We ran PBEsol on PbBeSSe in Cm and found that its formation energy from the elements is -0.5 eV per atom.
We ran r2SCAN on CsHSb2MoO9 in #14 and found that its arithmetic mean of the Voigt and Reuss shear moduli is 16.77 GPa, its Young's modulus E in the Hill approximation is 43.35 GPa, its polycrystalline Poisson's ratio ν (Hill average) is 0.293, its polycrystalline longitudinal sound velocity is 3.564 km/s and its transverse elastic wave velocity in the polycrystal is 1.930 km/s.
When SrCoF6 in R-3m is calculated with r2SCAN+rVV10, the V/N is 12 Å³/atom.
When Z-phase CrNbN (-0.8% biaxial strain in the (100) plane) is calculated with LDA, the DOS within ~0.2 eV of E_F is 0.379 states/eV per atom.
Experiment gives WSSe (P3m1) an optical gap of 1.84 eV (film, 1 layer, photoluminescence band centre). When WSSe in #6 (+2.25% uniaxial strain along [001]) is calculated with GFN1-xTB (tight binding) (remark: doubtful: it relaxed to a cell whose proportions differ from the given one's by over 8%), the calculated E_g is 1.6 eV.
We ran r2SCAN on Fe15Pt in #221 (+1% uniaxial strain along [001]) and found that its total magnetic moment per atom is 2.5 μB per atom.
We ran PET-MAD-S 1.6 (machine-learned potential) on vanadium hemicarbide in #164 and found that its arithmetic mean of the Voigt and Reuss shear moduli is 116.6 GPa, its Young's modulus E in the Hill approximation is 295.9 GPa, its C11 is 459.9 GPa, its C12 is 87.49 GPa, its C13 is 93.23 GPa and its C33 is 450.9 GPa.
We ran rigid-ion Morse (force field) on Ti3SrBa2O9 in #38 (remark: doubtful) and found that its V/N is 13 Å³/atom.
When AlCo5 in #189 (at 8 GPa) is calculated with PBEsol+SOC, the total magnetic moment per atom is 1.1 μB per atom.
When Zn4SiGe3As8 in #5 is calculated with PBEsol, the V/N is 22 Å³/atom.
When IrMoTiO9 in #99 is calculated with HSE06 (remark: doubtful: the cell isn't fully relaxed), the formation energy from the elements is -1.2 eV per atom.
When ordered Mg0.25Hg0.75Se in #7 (+2% uniaxial strain along [001]) is calculated with r2SCAN, the length of lattice vector a is 7.520 angstrom, the unit-cell edge length b is 8.576 angstrom, the lattice constant c is 7.669 angstrom, the density is 6.764 g cm⁻³, the average nearest-neighbor distance ⟨d_NN⟩ is 2.630 angstrom and the distance from mercury to the closest atom in its first coordination shell is 2.671 angstrom.